SnSi3C2Ge2 (space group Pm)
functional: GFN1-xTB (tight binding)
remark: doubtful: it relaxed to a cell whose proportions differ from the given one's by over 8%
mean atomic volume: 16 A^3/atom

HfN2V (space group P-6m2), +1.2% isotropic strain within the (0001) plane
functional: PET-OMat-S (machine-learned potential)
mean atomic volume: 10 A^3/atom

ordered PbS0.375Se0.625 (space group Pm)
functional: MACE-MPA-0 (machine-learned potential)
mean atomic volume: 29 A^3/atom

wolframite-type NiO4W, spin polarisation off
functional: DFT-r2SCAN
mean atomic volume: 10 A^3/atom
measured: NiO4W (P2/c): volume = 10.65 Å³/atom (diffraction)

CNVW (space group P2/m)
functional: DFT-r2SCAN
mean atomic volume: 9 A^3/atom

AlAsGaP (space group P3m1), -0.5% isotropic strain within the (0001) plane
functional: PET-OMat-S (machine-learned potential)
mean atomic volume: 22 A^3/atom

Ga3Al3NAs5 (space group Pmm2), +1.6% biaxial strain in the (001) plane
functional: GFN1-xTB (tight binding)
mean atomic volume: 21 A^3/atom

BiS2Sb3Te4 (space group Cm)
functional: PBE+D3(BJ)
mean atomic volume: 29 A^3/atom

MoNi4 (space group I4/m), +0.5% biaxial strain in the (001) plane
functional: PET-OMat-S (machine-learned potential)
mean atomic volume: 12 A^3/atom
measured: unstrained MoNi4 (I4/m): volume = 11.66 Å³/atom (diffraction)

K3Cl2I (space group P-6m2), at 6 GPa
functional: SevenNet-l3i5+D3(BJ) (machine-learned potential)
mean atomic volume: 28 A^3/atom

Pb4S5Sb2Te2 (space group R-3m), -2.4% [1-100] uniaxial strain
functional: rev-vdW-DF2
mean atomic volume: 28 A^3/atom

Rb2Te (space group P63/mmc)
functional: PET-OMat-S (machine-learned potential)
mean atomic volume: 44 A^3/atom

AlCoO3 (space group R-3), under 6 GPa pressure
functional: AM05
mean atomic volume: 8 A^3/atom

ordered In0.5Ga0.5Sb (space group P3m1)
functional: PBE+D3(BJ)
mean atomic volume: 32 A^3/atom

Al2As3In4Sb3 (space group Amm2), under 3 GPa pressure
functional: AM05
mean atomic volume: 23 A^3/atom

spinel MgSc2Se4
functional: DFT-PBEsol
mean atomic volume: 24 A^3/atom

MnFePtPd (space group Pmmm)
functional: DFT-PBE
remark: not the ground state
mean atomic volume: 15 A^3/atom

zinc-blende GaSb (space group F-43m)
functional: PET-OMat-S+D3(BJ) (machine-learned potential)
mean atomic volume: 29 A^3/atom

ordered In0.75Ga0.25As (space group P-43m)
functional: DFT-r2SCAN
mean atomic volume: 27 A^3/atom

O2Sn (space group P63/mmc)
functional: DFT-PBE
mean atomic volume: 30 A^3/atom
measured: O2Sn (P42/mnm): volume = 11.92 Å³/atom (diffraction)

gamma-N4Si3 (space group Fd-3m), -0.5% isotropic strain within the (001) plane
functional: DFT-PBE
mean atomic volume: 8 A^3/atom
measured: unstrained N4Si3 (P63/m): volume = 10.39 Å³/atom (200 K, diffraction)

FeMn2Ni9 (space group Cmmm), +2% isotropic strain within the (001) plane
functional: MACE-MPA-0 (machine-learned potential)
mean atomic volume: 12 A^3/atom

TaTiN2 (space group P-6)
functional: DFT-PBE
mean atomic volume: 11 A^3/atom

SeTeW (space group P-6m2)
functional: PBE+D3(BJ)
mean atomic volume: 22 A^3/atom

CsLaMoO5 (space group P4/nmm), under 3 GPa pressure
functional: DFT-PBEsol
mean atomic volume: 17 A^3/atom

GeO6Si2 (space group C2), +1.2% [001] uniaxial strain
functional: DFT (LDA)
mean atomic volume: 12 A^3/atom

O5TaV (space group P2/m), under 10 GPa pressure
functional: DFT-PBEsol
mean atomic volume: 11 A^3/atom
measured: O5TaV (Pnma) at ambient pressure: volume = 16.19 Å³/atom (diffraction)

HfN2Nb (space group P-6m2), +2% [11-20] uniaxial strain
functional: SevenNet-0 (machine-learned potential)
mean atomic volume: 11 A^3/atom

ordered KBr0.5I0.5 (space group P4/mmm)
functional: DFT-PBE
mean atomic volume: 42 A^3/atom

KLaO6Ti2 (space group Pmm2), -1.2% [001] uniaxial strain
functional: DFT-PBE
mean atomic volume: 12 A^3/atom

ordered Sn0.5Si0.5O2 (space group I41md)
functional: MACE-MPA-0 (machine-learned potential)
mean atomic volume: 10 A^3/atom

ordered PdGe0.5Si0.5 (space group Pmn21)
functional: RPBE
mean atomic volume: 16 A^3/atom